Simulation summary

Compound & Space group & System & Functional & Remark & Result & measured \\
\hline
MnBi2Se4 & C2/m & -1% biaxial strain in the (001) plane & GGA-PBEsol & - & largest on-site spin moment 4.062 Bohr magnetons; strain energy E$_{s}$ 1.479 meV per atom; average in-plane stress (tensile positive) -0.856 GPa & unstrained MnBi2Se4 (C2/m): ordered moment 3.45 μB (single crystal, for Mn, 4.2 K, single-crystal neutron diffraction) \\
Co$_{3}$Pt$_{3}$PdZn intermetallic & #99 & - & AM05 & - & magnetic moment 0.83 μ_B/atom & - \\
MnFe$_{2}$Co$_{3}$ intermetallic & #123 & - & PET-OMat-S (machine-learned potential) & - & ΔH$_{f}$ 0.04 eV atom⁻¹ & - \\
Mn$_{2}$AgAl intermetallic & #123 & without spin polarization & DFT-LDA & - & lattice parameter a 2.537 Å; lattice parameter c 7.753 Å; mass density 8.141 g/cm^3; average nearest-neighbour interatomic distance 2.537 Å & - \\
CoNi$_{2}$Cu intermetallic & #12 & +2% equibiaxial strain in (001), other strain components zero & DFT-LDA & - & density of states N(E) averaged over approximately E$_{F}$ ± 0.2 eV 1.153 states/eV per atom; Fermi-surface average of v$_{F}$ 2.460 10⁵ m/s; DOS spin polarization near E$_{F}$ -68.65 %; largest on-site spin moment 1.600 Bohr magnetons & - \\
magnesium cadmium zinc oxide (MgCd$_{2}$Zn$_{3}$O$_{6}$) & #156 & - & DFT-LDA & doubtful: the gap is so narrow that the bands may be inverted & electron effective mass m* 0.11 m_0 & - \\
TiNbCu$_{2}$ intermetallic & #25 & under an applied pressure of 4 GPa & GGA-PBE & - & mean atomic volume 14.5 Å^3/atom & - \\
ordered Cd$_{0.8}$Hg$_{0.2}$S & #44 & - & PET-MAD-S 1.6+D3(BJ) (machine-learned potential) & - & mean atomic volume 25.1 Å^3/atom & - \\